{"formula": "AgBrClLi", "sg": "P3m1, trigonal", "xc": "PET-OMAD-S (machine-learned potential)", "average volume per atom [Å^3/atom]": 24.7}
{"formula": "Re-Cr compound Re2Cr", "sg": "P-3m1, trigonal", "case": "under biaxial strain of -1.2% in the (10-10) plane", "xc": "LDA", "average volume per atom [Å^3/atom]": 13.4}
{"formula": "Ge3Hf2O10", "sg": "C2/m, monoclinic", "xc": "PBEsol", "average volume per atom [Å^3/atom]": 10.7}
{"formula": "Sc3AlN4 (scandium aluminum nitride)", "sg": "P4/mmm, tetragonal", "xc": "PBEsol", "average volume per atom [Å^3/atom]": 10.5}
{"formula": "In3GaSe4 (indium gallium selenide)", "sg": "P3m1, trigonal", "xc": "PBE+D3(BJ)", "average volume per atom [Å^3/atom]": 28.2}
{"formula": "La-Ce-Al-Sn compound LaCeAl2Sn2", "sg": "P-6m2, hexagonal", "xc": "PBEsol", "average volume per atom [Å^3/atom]": 25.1}
{"formula": "TaWNbP3 (tantalum tungsten niobium phosphide)", "sg": "P3m1, trigonal", "xc": "MACE-MPA-0 (machine-learned potential)", "average volume per atom [Å^3/atom]": 15.0}
{"formula": "Hf-Ta compound HfTa2", "sg": "Fd-3m, cubic", "xc": "vdW-DF-cx", "average volume per atom [Å^3/atom]": 19.5}
{"formula": "TaC (tantalum carbide)", "sg": "R3m, rhombohedral", "xc": "PBEsol", "average volume per atom [Å^3/atom]": 13.9, "lab value": "TaC (Fm-3m): volume 11.04 Å³/atom (diffraction)"}
{"formula": "Ta3VO10 (tantalum vanadium oxide)", "sg": "Pm, monoclinic", "case": "external pressure of 3 GPa", "xc": "LDA", "average volume per atom [Å^3/atom]": 12.6}
{"formula": "Be2IP", "sg": "P3m1, trigonal", "xc": "PET-OMat-S+D3(BJ) (machine-learned potential)", "average volume per atom [Å^3/atom]": 19.6}
{"formula": "MgZn2O3 (magnesium zinc oxide)", "sg": "C2, monoclinic", "case": "C2 ordering, 50% unlike pairs", "xc": "rigid-ion Morse (force field)", "average volume per atom [Å^3/atom]": 11.8}
{"formula": "AlAs3Ga3P", "sg": "Amm2, orthorhombic", "xc": "PET-OMAD-S (machine-learned potential)", "average volume per atom [Å^3/atom]": 22.1}
{"formula": "AsGa5InSb5", "sg": "Cm, monoclinic", "xc": "PET-OMAD-S (machine-learned potential)", "average volume per atom [Å^3/atom]": 28.4}
{"formula": "InGaP2 (indium gallium phosphide)", "sg": "P3m1, trigonal", "case": "under biaxial strain of +1.6% in the (0001) plane", "xc": "GFN1-xTB (tight binding)", "average volume per atom [Å^3/atom]": 24.7}
{"formula": "Bi4Te2Se", "sg": "R-3m", "case": "+1.6% uniaxial strain along [1-100]", "xc": "PBE+D3(BJ)", "average volume per atom [Å^3/atom]": 32.6}
{"formula": "BeO (beryllium oxide)", "sg": "F-43m, cubic", "case": "under biaxial strain of +0.8% in the (111) plane", "xc": "PET-OMat-S (machine-learned potential)", "average volume per atom [Å^3/atom]": 7.2, "lab value": "unstrained BeO (P63mc): volume 6.90 Å³/atom (diffraction)"}
{"formula": "Ni3Sn2Sb2", "sg": "C2/m", "xc": "PBEsol", "average volume per atom [Å^3/atom]": 17.8}
{"formula": "L10 PtZn", "xc": "LDA", "average volume per atom [Å^3/atom]": 13.5, "lab value": "volume 14.40 Å³/atom (diffraction)"}
{"formula": "Pb-Bi compound PbBi", "sg": "R-3m, rhombohedral", "xc": "PBE", "average volume per atom [Å^3/atom]": 32.2}
{"formula": "PSc3Te7", "sg": "R3m, rhombohedral", "case": "external pressure of 4 GPa", "xc": "PBE", "average volume per atom [Å^3/atom]": 28.9}
{"formula": "InMg2O2Sb", "sg": "I4/mmm, tetragonal", "case": "external pressure of 4 GPa", "xc": "PET-OMAD-S (machine-learned potential)", "average volume per atom [Å^3/atom]": 15.5}
{"formula": "Pd-Au compound PdAu", "sg": "P4/nmm, tetragonal", "xc": "SevenNet-l3i5 (machine-learned potential)", "average volume per atom [Å^3/atom]": 16.7}
{"formula": "C2Ge2PbSi3", "sg": "Cmm2, orthorhombic", "xc": "r²SCAN", "average volume per atom [Å^3/atom]": 16.8}
{"formula": "gamma-InSe", "sg": "R3m", "case": "at 1.5 GPa", "xc": "PBEsol+D3", "average volume per atom [Å^3/atom]": 26.7}
{"formula": "Cs3Mn2F7 (cesium manganese fluoride)", "sg": "I4/mmm, tetragonal", "xc": "PBE+U", "average volume per atom [Å^3/atom]": 19.1}
{"formula": "hexagonal-diamond Ge", "sg": "P63/mmc", "xc": "GFN1-xTB (tight binding)", "average volume per atom [Å^3/atom]": 24.3, "lab value": "Ge (Fd-3m): volume 22.63 Å³/atom (diffraction)"}
{"formula": "hexagonal diamond Si", "case": "[1-100] axis strained uniaxially by -1%", "xc": "SCC-DFTB (tight binding)", "average volume per atom [Å^3/atom]": 20.3, "lab value": "unstrained Si (Fd-3m): volume 20.02 Å³/atom (298 K, diffraction)"}
{"formula": "NiWF6 (nickel tungsten fluoride)", "sg": "R-3, rhombohedral", "xc": "PW91", "remark": "doubtful", "average volume per atom [Å^3/atom]": 13.6}
{"formula": "Co4NiSi10", "sg": "I4/m", "case": "-1.5% biaxial strain in the (001) plane", "xc": "PET-OMat-S (machine-learned potential)", "average volume per atom [Å^3/atom]": 12.7}
{"formula": "NbP (niobium phosphide)", "sg": "P-6m2, hexagonal", "case": "under biaxial strain of -1.5% in the (10-10) plane", "xc": "PET-OMAD-S (machine-learned potential)", "average volume per atom [Å^3/atom]": 15.3}
{"formula": "Fe2Co4CdSi (iron cobalt cadmium silicide)", "sg": "R-3m, rhombohedral", "xc": "PBEsol", "average volume per atom [Å^3/atom]": 11.6}